Calculations on ordered Cd$_{3}$Sb$_{1.5}$As$_{0.5}$ (R$\bar{3}$m) with GGA-PBEsol yield a volume of 29 Å³ per atom.
Calculations on Ga5AlN6 (R3) with GGA-PBEsol yield a volume of 11 Å³ per atom.
Calculations on Ta$_{5}$P$_{6}$ (P6$_{3}$/mcm) with SevenNet-0 (machine-learned potential) yield a volume of 17 Å³ per atom.
Calculations on PbGeO$_{4}$ (Cmmm) with MACE-MPA-0 (machine-learned potential) yield a volume of 12 Å³ per atom.
Calculations on Pb$_{4}$FeRuTa$_{2}$O$_{12}$ (I4/mmm) ([100] axis strained uniaxially by -3%) with MACE-MPA-0 (machine-learned potential) yield a volume of 13 Å³ per atom.
Calculations on ordered Sn$_{0.125}$Si$_{0.375}$Ge$_{0.5}$ (Cm) with GGA-PBE yield a volume of 24 Å³ per atom.
Calculations on Fe2Ni (P-3m1) (-0.75% biaxial strain in the (10-10) plane) with MEAM (force field) yield a volume of 12 Å³ per atom.
With GGA-PBEsol, we obtain for HfTiO4 (Pc) a volume of 11 Å³ per atom.
With EAM (force field), we obtain for Fe$_{2}$PtPd (P4/mmm) a volume of 13 Å³ per atom.
Calculations on Ba$_{10}$InAl$_{10}$Pb (Pmm2) with r²SCAN yield a volume of 33 Å³ per atom.
Calculations on cubic perovskite BaZrO$_{3}$ (input structure in space group R3m) with DFT-LDA yield a volume of 14 Å³ per atom. Measurements on it find a volume of 14.73 Å³/atom (diffraction).
Calculations on LaLuO$_{3}$ (C2/m) ([100] axis strained uniaxially by +1%) with MACE-MPA-0+D3(BJ) (machine-learned potential) yield a volume of 14 Å³ per atom.
Calculations on Li2TaNbO6 (R-3) (-3% biaxial strain in the (11-20) plane) with GGA-PBE yield a volume of 10 Å³ per atom.
With GGA-PBE, we obtain for Hg$_{2}$WO$_{4}$ (I4/mmm) a volume of 16 Å³ per atom.
Calculations on BaCaW$_{2}$S$_{6}$ (P4/mmm) with GGA-PBEsol yield a volume of 21 Å³ per atom.
With DFT-LDA, we obtain for MgZnSe2 (R3m) a volume of 24 Å³ per atom.
With PW91, we obtain for cubic CsO$_{4}$Cl (under biaxial strain of +0.8% in the (001) plane) a volume of 21 Å³ per atom. Experiment gives unstrained CsO4Cl (F-43m) a volume of 21.01 Å³/atom (diffraction).
With WC, we obtain for Na$_{2}$SiO$_{3}$ (Cmc2$_{1}$) (under biaxial strain of -1% in the (010) plane) a volume of 13 Å³ per atom. Experimentally, unstrained Na2SiO3 (Cmc21) has a volume of 12.58 Å³/atom (diffraction).
Calculations on BaSrHf2O6 (R3m, No. 160) with r²SCAN (remark: doubtful) yield a volume of 14 Å³ per atom.
Calculations on CdHgAsCl (P3m1) (external pressure of 0.5 GPa) with GGA-PBE yield a volume of 31 Å³ per atom.
Calculations on BaHgTe$_{2}$ (R$\bar{3}$m) with GGA-PBEsol yield a volume of 34 Å³ per atom.
With GGA-PBE, we obtain for TmNiGa (Pnma) a volume of 17 Å³ per atom.
Calculations on ordered Ge$_{0.375}$Si$_{0.625}$ (Cmm2) (external pressure of 4 GPa) with GGA-PBE yield a volume of 21 Å³ per atom.
With MACE-MPA-0 (machine-learned potential), we obtain for Fe2CoPd (P4/mmm) (+0.8% uniaxial strain along [100]) a volume of 13 Å³ per atom.